Computed values

[AM05] Ti2AlN MAX phase, biaxially strained by -1% in the (0001) plane: volume per atom = 12.7 Å³/atom
[DFT-PBE] ordered Cs0.5K0.5Cl [P4/mmm]: volume per atom = 39.0 Å³/atom
[DFT (LDA)] In [I4/mmm], -1.2% uniaxial strain along [100]: volume per atom = 25.0 Å³/atom [expt.: unstrained In (I4/mmm): volume 25.49 Å³/atom (diffraction)]
[DFT-PBEsol] zirconium (Zr) [Fm-3m]: volume per atom = 22.3 Å³/atom [expt.: Zr (Im-3m): volume 23.72 Å³/atom (diffraction)]
[DFT-PBEsol] La3CdHg2 [P-3m1]: volume per atom = 28.4 Å³/atom
[DFT-r2SCAN] ordered Ge0.25Si0.75 [P3m1], uniaxially strained by -0.5% along [0001]: volume per atom = 20.6 Å³/atom
[WC] fluorite-type AuIn2, external pressure of 8 GPa: volume per atom = 21.8 Å³/atom [expt.: AuIn2 (Fm-3m) at ambient pressure: volume 22.91 Å³/atom (diffraction)]
[DFT-PBEsol] L21 TiCu2Al: volume per atom = 13.2 Å³/atom [expt.: volume 13.66 Å³/atom (diffraction)]
[DFT-PBEsol] β-tin [I41/amd], external pressure of 4.5 GPa: volume per atom = 25.1 Å³/atom [expt.: Sn (I41/amd) at ambient pressure: volume 27.05 Å³/atom (diffraction)]
[PBE+D3] antifluorite sodium oxide: volume per atom = 13.9 Å³/atom [expt.: volume 14.25 Å³/atom (diffraction)]
[DFT-PBEsol] tetragonal barium peroxide [I4/mmm], external pressure of 7.5 GPa: volume per atom = 14.8 Å³/atom [expt.: BaO2 (I4/mmm) at ambient pressure: volume 16.33 Å³/atom (diffraction)]
[DFT-PBEsol] gallium arsenide (GaAs), biaxially strained by -3% in the (111) plane: volume per atom = 21.7 Å³/atom [expt.: unstrained GaAs (F-43m): volume 22.59 Å³/atom (diffraction)]
[DFT-PBEsol] LiMgPdSn [F-43m]: volume per atom = 16.6 Å³/atom [expt.: volume 16.54 Å³/atom (diffraction)]
[DFT-PBEsol] B2 TiRu, biaxially strained by +3% in the (110) plane: volume per atom = 14.6 Å³/atom [expt.: unstrained TiRu (Pm-3m): volume 14.47 Å³/atom (diffraction)]
[Stillinger-Weber (force field)] ordered Hg0.5Zn0.5S [P63mc]: volume per atom = 22.3 Å³/atom
[DFT-PBEsol] Si2As2O [Cmc21]: volume per atom = 19.8 Å³/atom